Simulation summary

Calculations on ordered Ga0.5Al0.5N (No. 33) with DD-r2SCANH with spin-orbit coupling yield a calculated bandgap energy of 5.20 eV.
Calculations on BiAl(BO3)2 (C2) with r2SCAN+rVV10 yield a net spin moment of 0.00 μB per atom.
Calculations on TbRh3Sn2 (No. 164) with r²SCAN yield a K0 of 123 GPa.
With r²SCAN, we obtain for an isolated Mo solute atom in Nb15MoB16 (No. 35) an enthalpy of solution of the dopant of -0.31 eV, a dopant solution energy at the solubility limit of 0.00 eV, a volume change per dopant atom of -2.5 Å3 and a dopant–vacancy binding energy of 0.35 eV.
Calculations on W3Al (Pm-3n) with r²SCAN yield a density ρ of 15.66 g/cc, a formation energy with respect to competing phases of -13 meV per atom, a cohesive energy of 6.97 eV/atom and a DOS at the Fermi level of 0.39 per eV per atom.
With r2SCAN+rVV10, we obtain for Hg3BeS4 (I-42m) a Wulff shape elongation of 1, a particle flatness (Wulff model) of 1.17, an area fraction of the dominant facet family in the Wulff shape of 59 %, a surface energy weighted by Wulff facet area fractions of 0.45 J m⁻², a formation energy ΔEf for a 5 nm crystallite of -0.358 eV/atom and a Wulff crystal sphericity of 0.92.
Calculations on Sr6BiFe(BO3)6 (No. 148) with r²SCAN yield a K0 of 83 GPa.
With r2SCAN+rVV10, we obtain for nickel(II) telluride(001) surface (No. 129) an E_surf of 0.31 J m⁻².
Calculations on the (105) surface of Hf5MnRu4 (P4/mmm) with r²SCAN yield a work function φ of 4.37 eV.
Calculations on Ba2InO3Cl (P4/nmm) with r²SCAN yield a ΔEf of -2.59 eV/atom.
Calculations on HfCu2P2(10-12) surface (No. 164) with r²SCAN yield an E_surf of 0.88 J m⁻².
Calculations on Y18AgCu5Si6S42(0001) surface (No. 146) with r²SCAN (remark: may be polar) yield an E_surf of 0.87 J m⁻².
Calculations on the (11-1) surface of Nb5In (C2/m) with r²SCAN yield a work function φ of 3.56 eV.
With r²SCAN, we obtain for GdPtGa2 (No. 63) a V/N of 18.6 Å³ per atom.
Calculations on zirconium digermanide (No. 70) with r²SCAN yield an average formation energy E_f for a vacancy set of 2.13 eV.
With r²SCAN, we obtain for Ga4SnS4(110) surface (No. 205) an E_surf of 0.70 J m⁻².
With r2SCAN0, we obtain for Y16PdAl15O48 (No. 2) a V/N of 10.1 Å³ per atom.
With r²SCAN, we obtain for aluminum tantalate (No. 12) a r2SCAN electronic dielectric constant of 3.65.
Calculations on PaMnSi2(001) surface (No. 62) with r2SCAN+rVV10 yield a work function φ of 4.07 eV.
With r²SCAN, we obtain for Hf2Ti2C3(001) surface (No. 12) (remark: on (001), O next to Hf and Ti, H to C) a dissociative chemisorption energy of H2O with fragments on neighbouring sites at the r²SCAN level of -3.24 eV.
Calculations on TiGeO3 (R-3) with optB86b-vdW yield a V/N of 14.0 Å³ per atom.
With r2SCAN+U, we obtain for MgNi4O8(02-21) surface (No. 166) an E_surf of 1.44 J m⁻².
Calculations on silicon pyrophosphate (No. 176) with r²SCAN yield a STH level depth of 2.52 eV and a self-trapping energy EST of a hole of 0.87 eV.
With r²SCAN, we obtain for Ba3Sn2P4 (No. 14) a V/N of 31.4 Å³ per atom. Measurements on Ba3Sn2P4 (P21/c) find a volume of 30.63 Å³/atom (diffraction).
With r²SCAN, we obtain for a neutral N-site vacancy (V_N) in Ti4SiN2 (No. 63) a ΔM_tot per vacancy of 0.00 μ_B.
With HSE, we obtain for CuGaSnS4 (No. 91) a calculated bandgap energy of 1.62 eV.
Calculations on Nb4SiB (P4/mcc) with r²SCAN yield a Wulff shape elongation of 1, a particle flatness (Wulff model) of 1.06, an area fraction of the dominant facet family in the Wulff shape of 28 %, a surface energy weighted by Wulff facet area fractions of 2.819 J m⁻², a formation energy ΔEf for a 5 nm crystallite of -0.284 eV/atom and a Wulff crystal sphericity of 0.98.
Calculations on RbMgP (No. 129) with HSE yield a V/N of 26.8 Å³ per atom.
With a fit to the RPA's screening (on r2SCAN's bands), we obtain for Ag2HgO2 (No. 96) a range-separation parameter μ of 1.34 Å⁻¹.
With r²SCAN, we obtain for thorium mononitride (No. 129) (remark: the magnetic order is undecided) a net spin moment of 0.30 μB per atom.
With r²SCAN, we obtain for BaAl2Ge2(105) surface (No. 139) an E_surf of 0.60 J m⁻².
With r²SCAN, we obtain for interstitial C in Mo8Ga41 (R-3) a binding energy of an extra carbon atom to the host lattice of -1.62 eV, a ΔV on adding one C atom of 19.8 Å3 and a change in total magnetic moment of the cell on adding one C atom of 0.00 μ_B.